* SrPt2Al2 (#139), (101) face, outermost layer half a plane of Sr, subsurface Al: r2SCAN shift of the outer Sr atoms toward the vacuum, relative to the slab midplane -0.14 Å
* ZrOTe (P4/nmm), N on O's site: HSE06 (0/−) level relative to the valence band maximum 0.02 eV, (0/−) level's depth below the conduction band minimum 1.27 eV
* Bi3InMo2O12 (C2/c), V on In's site: r2SCAN with HSE06 band edges (2+/+) level relative to the valence band maximum 2.09 eV, (2+/+) level's depth below the conduction band minimum 1.87 eV, (+/0) level relative to the valence band maximum 2.34 eV, (+/0) level's depth below the conduction band minimum 1.62 eV
* Cu2CdGeTeS3 (Cm), N on Te's site: HSE06 (0/−) level relative to the valence band maximum 0.05 eV, (0/−) level's depth below the conduction band minimum 1.15 eV
* Mn2SnS4 (#65), (110) face, outermost layer half a plane of Mn, subsurface 2 S, from the bulk band edges: r2SCAN valence band maximum below the vacuum level 4.6 eV
* BaYCuTe2Se (#63), iron at the copper position: r2SCAN+rVV10 with HSE06 band edges 300 K emission peak width (FWHM) for capture of a VBM hole by the 0 charge state 0.29 eV
* gadolinium dodecaboride (#225), (110) face, outermost layer half a plane of GdB2, subsurface 5 B: r2SCAN work function Φ 4.0 eV
* monoclinic hafnium oxide (#14), nitrogen–lutetium complex (N_O–Lu_Hf): PBE0 (remark: the host may rearrange around Lu_Hf–N_O(+2); the host may rearrange around Lu_Hf–N_O(+1)) (2+/+) level relative to the valence band maximum 2.01 eV
* hexagonal La2O3 (P-3m1), interstitial N: r2SCAN with HSE06 band edges (remark: further charges may be stable) ZPL energy for electron capture by the 0 charge state 2.83 eV, Franck–Condon relaxation energy on electron trapping by the 0 charge state 1.24 eV, mean phonon energy ħω for electron capture at q = 0 82 meV, classical barrier for nonradiative electron capture in the 0 charge state 0.51 eV, luminescence peak if a centre of charge 0 captures an electron radiatively 1.59 eV, spectral width of the emission at room temperature (e⁻ capture, initial q = 0) 0.78 eV
* CoMnV4O12 (#1), (010) face, outermost layer O (out of VO), subsurface V (out of VO) and O, from the bulk band edges: HSE06 conduction band minimum below the vacuum level 5.5 eV
* B19 TiAu (#51), Au_Ti + Ti_Au antisite pair, charge: 0: r2SCAN formation energy of a close antisite pair 1.55 eV
* YScSe3 (#12), cobalt at the scandium position, under growth conditions most conducive to the defect, on the 2a site at (0, 0, 0): r2SCAN+rVV10 with HSE06 band edges formation energy ΔEf with the Fermi level at the center of the bandgap 1.05 eV
* Sr2Mn3Bi2O2 (I4/mmm), (112) surface, ending in half a plane of Mn over Sr: r2SCAN work function Φ 3.3 eV
* PrPd2Si2 (#139), (101) face, outermost layer half a plane of Pr, subsurface Pd: r2SCAN shift of the outer Pr atoms toward the vacuum, relative to the slab midplane -0.25 Å
* Cs2Sn(NH2)6 (#147), missing cesium atom: DD-RSH-CAM (remark: further charges may be stable) (0/−) level relative to the valence band maximum 2.14 eV, (0/−) level's depth below the conduction band minimum 3.82 eV
* TiSi2O6 (#15), fluorine at the oxygen position, 8f lattice site located at 0.14, 0.24, 0.22: HSE06 (remark: further charges may be stable) (+/0) level relative to the valence band maximum 3.74 eV, (+/0) level's depth below the conduction band minimum 1.47 eV
* sodium gadolinium sulfide (#166): r2SCAN theoretical band-gap energy 2.7 eV [observed: NaGdS2 (R-3m): band gap = 3.76 eV (doped, band edge in photoluminescence excitation)]
* BiSbTe3 (R3m), interstitial H, in the growth that favours it most: r2SCAN+rVV10 with HSE06 band edges (remark: further charges may be stable) formation energy ΔEf with the Fermi level at the center of the bandgap 1.54 eV
* CaAg2O4 (#88), missing oxygen atom, in equilibrium with the host's decomposition products: r2SCAN with HSE06 band edges formation energy ΔEf with the Fermi level at the center of the bandgap 1.16 eV
* full-Heusler Co2FeAl, dilute Ta dopant: r2SCAN (remark: it replaces Fe; with a chemical potential of -0.5 eV for the replaced atom) dissolution energy from the elemental solute -0.52 eV
* SrSi7P10 (P1), interstitial Si, in the growth that favours it most: r2SCAN with HSE06 band edges (remark: further charges may be stable) formation energy in the +3 charge state with the Fermi level at the valence band maximum -0.61 eV, formation energy in the +2 charge state with the Fermi level at the valence band maximum -0.95 eV, formation energy in the +1 charge state with the Fermi level at the valence band maximum 0.34 eV, formation energy in the 0 charge state with the Fermi level at the valence band maximum 1.68 eV
* 2H-vanadium disulfide, (0001) face, outermost layer S, subsurface V, from the bulk band edges: r2SCAN+rVV10 conduction band minimum below the vacuum level 5.9 eV
* Ba2V2Te2O11 (#11), (100) face, outermost layer O (out of VO), subsurface O, V (out of VO) and O, from the bulk band edges: HSE06 valence band maximum below the vacuum level 8.8 eV
* dicalcium aluminate (#69), silicon at the aluminum position, on the 8g position, fractional coordinates 0.32, 0, 0: r2SCAN with HSE06 band edges (remark: further charges may be stable) (+/−) level relative to the valence band maximum 3.80 eV, (+/−) level's depth below the conduction band minimum 1.35 eV